According to r²SCAN+rVV10, defect chalcopyrite CdAl2Se4 in I-4 has a calculated energy gap of 2.68 eV. Measurements on it find a band gap of 2.95 eV (single crystal, 295 K, transmittance and reflectance).

According to DFT (LDA), orthorhombic B1 C1 Lu1 Re2 in Cmcm has an E_form of -0.41 eV per atom.